NbSn<sub>3</sub>S<sub>2</sub>Se<sub>6</sub> [P3m1, #156] / r2SCAN+rVV10 / a-axis lattice constant: 3.716 Å / length of lattice vector c: 24.63 Å / volumetric mass density: 5.564 g cm⁻³ / average nearest-neighbor distance: 2.642 Å
stannite Cu<sub>2</sub>ZnSiTe<sub>4</sub>, uniaxial strain ε = -1.5% along [110] / HSE06 / a-axis lattice constant: 5.941 Å / length of lattice vector c: 12.05 Å / volumetric mass density: 5.706 g cm⁻³ / average nearest-neighbor distance: 2.560 Å / shortest Si–X distance (X in the first shell): 2.533 Å / longest center-to-vertex distance in the Si coordination polyhedron: 2.539 Å; vs lab value: unstrained Cu2ZnSiTe4 (stannite, I-42m): density 5.77 g/cm³ (300 K, X-ray); unstrained Cu2ZnSiTe4 (tetragonal, I-42m): a = 5.98, c = 11.78 Å
barium scandium silver selenide BaScAgSe<sub>3</sub> [P2<sub>1</sub>/m, #11], (001)-plane biaxial strain: +0.8% / r²SCAN / a-axis lattice constant: 8.410 Å / unit-cell parameter b: 4.188 Å / length of lattice vector c: 9.415 Å / volumetric mass density: 5.533 g cm⁻³ / average nearest-neighbor distance: 2.767 Å / shortest Ba–X distance (X in the first shell): 3.274 Å
Mo<sub>3</sub>Ru<sub>3</sub>Ga<sub>2</sub> intermetallic [R3m, #160] / r²SCAN / a-axis lattice constant: 4.337 Å / length of lattice vector c: 21.25 Å / volumetric mass density: 10.52 g cm⁻³ / average nearest-neighbor distance: 2.626 Å / shortest Mo–X distance (X in the first shell): 2.601 Å / longest center-to-vertex distance in the Mo coordination polyhedron: 2.703 Å
W3Se3S2Te [Cm] / r2SCAN+D3(BJ) / a-axis lattice constant: 5.704 Å / unit-cell parameter b: 9.883 Å / length of lattice vector c: 6.839 Å / volumetric mass density: 8.826 g cm⁻³ / average nearest-neighbor distance: 2.484 Å / lattice angle β of the conventional cell: 106.9 °
copper magnesium germanide Cu<sub>6</sub>MgGe [Cmmm, #65], P4/mmm ordering / r²SCAN / a-axis lattice constant: 5.371 Å / unit-cell parameter b: 5.373 Å / length of lattice vector c: 7.003 Å / volumetric mass density: 7.859 g cm⁻³ / average nearest-neighbor distance: 2.561 Å
strontium chromium fluoride SrCrF<sub>4</sub> [I4/mcm, #140], FM spin arrangement / r²SCAN / a-axis lattice constant: 5.692 Å / length of lattice vector c: 10.88 Å / volumetric mass density: 4.065 g cm⁻³ / average nearest-neighbor distance: 2.057 Å; vs lab value: SrCrF4 (I-4c2): density 4.11 g/cm³ (direct density measurement); SrCrF4 (I4/mcm): a = 5.673, c = 10.92 Å (diffraction)
rocksalt germanium monosulfide [Fm-3m, #225], external pressure of 2 GPa / r2SCAN+rVV10 / a-axis lattice constant: 5.318 Å / volumetric mass density: 4.623 g cm⁻³ / average nearest-neighbor distance: 2.659 Å / average distance from the S site to its 6 nearest neighbors: 2.659 Å; vs lab value: GeS (amorphous) at ambient pressure: density 3.31 g/cm³
scandium indium gallium nitride Sc<sub>2</sub>In<sub>2</sub>GaN<sub>5</sub> [R-3m, #166] / HSE06 / a-axis lattice constant: 3.197 Å / length of lattice vector c: 38.51 Å / volumetric mass density: 6.711 g cm⁻³ / average nearest-neighbor distance: 2.237 Å
C<sub>2</sub>H<sub>18</sub>ZnN<sub>2</sub>O<sub>12</sub>S<sub>2</sub> [P-1, #2], external pressure of 1 GPa / r2SCAN+D3(BJ) / a-axis lattice constant: 6.733 Å / unit-cell parameter b: 6.860 Å / length of lattice vector c: 7.096 Å / volumetric mass density: 2.188 g cm⁻³ / average nearest-neighbor distance: 1.173 Å / average distance from the Zn site to its 6 nearest neighbors: 2.079 Å
KH<sub>2</sub>PO<sub>3</sub>Se [Cm, #8] / r²SCAN / a-axis lattice constant: 6.539 Å / unit-cell parameter b: 6.362 Å / length of lattice vector c: 6.054 Å / volumetric mass density: 2.783 g cm⁻³ / average nearest-neighbor distance: 1.525 Å / lattice angle β of the conventional cell: 109.4 °
Al<sub>2</sub>SSe<sub>2</sub> [Cc, #9] / HSE06 / a-axis lattice constant: 11.69 Å / unit-cell parameter b: 6.646 Å / length of lattice vector c: 7.351 Å / volumetric mass density: 3.318 g cm⁻³ / average nearest-neighbor distance: 2.278 Å / lattice angle β of the conventional cell: 121.2 °
GeAs<sub>4</sub>STe<sub>6</sub> [P-3m1, #164], (0001)-plane biaxial strain: +0.5% / r2SCAN+rVV10 / a-axis lattice constant: 4.033 Å / length of lattice vector c: 22.93 Å / volumetric mass density: 6.016 g cm⁻³ / average nearest-neighbor distance: 2.831 Å / shortest Te–X distance (X in the first shell): 2.815 Å / longest center-to-vertex distance in the Te coordination polyhedron: 2.993 Å
VFe6Ir [P4/mmm] / PBEsol (remark: doubtful) / a-axis lattice constant: 4.024 Å / length of lattice vector c: 5.759 Å / volumetric mass density: 10.30 g cm⁻³ / average nearest-neighbor distance: 2.461 Å
CH7F5N6O2S [P-1], at 3 GPa / r2SCAN+D3(BJ) / a-axis lattice constant: 6.521 Å / unit-cell parameter b: 7.198 Å / length of lattice vector c: 8.251 Å / volumetric mass density: 2.369 g cm⁻³ / average nearest-neighbor distance: 1.230 Å / shortest O–X distance (X in the first shell): 1.242 Å
hafnium zirconium palladium germanide Hf<sub>3</sub>ZrPd<sub>4</sub>Ge<sub>4</sub> [Cm, #8], uniaxial strain ε = -0.5% along [100] / r²SCAN / a-axis lattice constant: 15.13 Å / unit-cell parameter b: 4.282 Å / length of lattice vector c: 7.398 Å / volumetric mass density: 10.63 g cm⁻³ / average nearest-neighbor distance: 2.611 Å / shortest Hf–X distance (X in the first shell): 2.719 Å
vanadium gallium carbide V<sub>3</sub>GaC [Cmcm, #63] / r²SCAN / a-axis lattice constant: 2.975 Å / unit-cell parameter b: 10.17 Å / length of lattice vector c: 7.943 Å / volumetric mass density: 6.481 g cm⁻³ / average nearest-neighbor distance: 2.123 Å / shortest C–X distance (X in the first shell): 2.007 Å
titanium vanadium carbide Ti<sub>2</sub>V<sub>2</sub>C<sub>3</sub> [R3m, #160], external pressure of 3 GPa / r²SCAN / a-axis lattice constant: 2.996 Å / length of lattice vector c: 28.35 Å / volumetric mass density: 5.280 g cm⁻³ / average nearest-neighbor distance: 2.046 Å / shortest C–X distance (X in the first shell): 1.972 Å / longest center-to-vertex distance in the C coordination polyhedron: 2.234 Å
AsS [C2/c] / rev-vdW-DF2 / a-axis lattice constant: 10.07 Å / unit-cell parameter b: 8.733 Å / length of lattice vector c: 9.288 Å / volumetric mass density: 3.575 g cm⁻³ / average nearest-neighbor distance: 2.275 Å / lattice angle β of the conventional cell: 103.4 °; vs lab value: a = 9.962, b = 9.313, c = 8.871 Å (beta (high-temperature polymorph), monoclinic C2/c, single crystal, single-crystal X-ray diffraction, on the paper's own axes); AsS (pararealgar, P21/c): density 3.5 g/cm³ (from X-ray cell)
Sr<sub>2</sub>Fe<sub>2</sub>BiAsN [Cm, #8] / PBEsol / a-axis lattice constant: 11.43 Å / unit-cell parameter b: 4.064 Å / length of lattice vector c: 7.342 Å / volumetric mass density: 6.879 g cm⁻³ / average nearest-neighbor distance: 2.244 Å / lattice angle β of the conventional cell: 124.1 °
C40 tantalum disilicide [P6<sub>4</sub>22, #181], (0001)-plane biaxial strain: -1.5% / r²SCAN / a-axis lattice constant: 4.711 Å / length of lattice vector c: 6.591 Å / volumetric mass density: 9.324 g cm⁻³ / average nearest-neighbor distance: 2.568 Å / shortest Ta–X distance (X in the first shell): 2.601 Å / longest center-to-vertex distance in the Ta coordination polyhedron: 2.784 Å; vs lab value: unstrained TaSi2 (C40, P6222): density 9140 kg/m³; unstrained TaSi2 (P6222): a = 4.77, c = 6.55 Å
Fe<sub>6</sub>GaTl intermetallic [P4/mmm, #123], (001)-plane biaxial strain: -0.75% / PBEsol / a-axis lattice constant: 3.715 Å / length of lattice vector c: 7.295 Å / volumetric mass density: 10.05 g cm⁻³ / average nearest-neighbor distance: 2.548 Å / shortest Tl–X distance (X in the first shell): 2.627 Å / longest center-to-vertex distance in the Tl coordination polyhedron: 2.687 Å
Sr<sub>3</sub>Pd<sub>3</sub>Ga<sub>2</sub>Sn intermetallic [Amm2, #38] / r²SCAN / a-axis lattice constant: 4.342 Å / unit-cell parameter b: 12.54 Å / length of lattice vector c: 7.769 Å / volumetric mass density: 6.595 g cm⁻³ / average nearest-neighbor distance: 2.818 Å
PbCd<sub>3</sub>Se<sub>3</sub>Te [Pmm2, #25] / HSE06 / a-axis lattice constant: 4.488 Å / unit-cell parameter b: 9.164 Å / length of lattice vector c: 6.451 Å / volumetric mass density: 5.689 g cm⁻³ / average nearest-neighbor distance: 2.721 Å
chalcopyrite ZnSnAs2 [I-42d] / HSE06 / a-axis lattice constant: 5.880 Å / length of lattice vector c: 11.78 Å / volumetric mass density: 5.445 g cm⁻³ / average nearest-neighbor distance: 2.516 Å / shortest Zn–X distance (X in the first shell): 2.483 Å / longest center-to-vertex distance in the Zn coordination polyhedron: 2.483 Å; vs lab value: a = 5.851, c = 11.703 Å (experimental value quoted from earlier work), density 5.53 g/cm³ (chalcopyrite, pycnometric)
Rh2Pd3 [R-3m] / r²SCAN / a-axis lattice constant: 2.740 Å / length of lattice vector c: 33.41 Å / volumetric mass density: 12.04 g cm⁻³ / average nearest-neighbor distance: 2.693 Å / shortest Rh–X distance (X in the first shell): 2.629 Å / longest center-to-vertex distance in the Rh coordination polyhedron: 2.740 Å
Hf2Pt2Co2ZnGa [P-4m2], at 3 GPa / PBEsol / a-axis lattice constant: 4.390 Å / length of lattice vector c: 6.078 Å / volumetric mass density: 14.18 g cm⁻³ / average nearest-neighbor distance: 2.667 Å / shortest Hf–X distance (X in the first shell): 2.666 Å / longest center-to-vertex distance in the Hf coordination polyhedron: 2.673 Å
Ag<sub>2</sub>CdGeSe<sub>3</sub>Te [Cm, #8], uniaxial strain ε = +0.5% along [100] / HSE06 / a-axis lattice constant: 8.624 Å / unit-cell parameter b: 8.419 Å / length of lattice vector c: 7.490 Å / volumetric mass density: 5.667 g cm⁻³ / average nearest-neighbor distance: 2.516 Å / shortest Ag–X distance (X in the first shell): 2.652 Å
Cr2OTeBr2 [Pmmn], at 1 GPa / r2SCAN+rVV10 / a-axis lattice constant: 3.329 Å / unit-cell parameter b: 5.192 Å / length of lattice vector c: 14.83 Å / volumetric mass density: 5.278 g cm⁻³ / average nearest-neighbor distance: 2.353 Å / average distance from the Te site to its 4 nearest neighbors: 2.687 Å
titanium tantalum niobium carbide Ti<sub>2</sub>TaNbC<sub>3</sub> [Cm, #8] / PBEsol / a-axis lattice constant: 10.11 Å / unit-cell parameter b: 3.093 Å / length of lattice vector c: 5.332 Å / volumetric mass density: 8.195 g cm⁻³ / average nearest-neighbor distance: 2.118 Å / lattice angle β of the conventional cell: 99.47 °
α-tetrathiafulvalene (C<sub>6</sub>H<sub>4</sub>S<sub>4</sub>) / r2SCAN+D3(BJ) / a-axis lattice constant: 7.258 Å / unit-cell parameter b: 3.895 Å / length of lattice vector c: 13.66 Å / volumetric mass density: 1.789 g cm⁻³ / average nearest-neighbor distance: 1.307 Å / lattice angle β of the conventional cell: 100.8 °; vs lab value: a = 7.364, b = 4.023, c = 13.922 Å (295 K, X-ray diffraction, on the paper's own axes)
CuPdAu<sub>7</sub> intermetallic [P-31m, #162] / r²SCAN / a-axis lattice constant: 4.998 Å / length of lattice vector c: 13.88 Å / volumetric mass density: 17.12 g cm⁻³ / average nearest-neighbor distance: 2.801 Å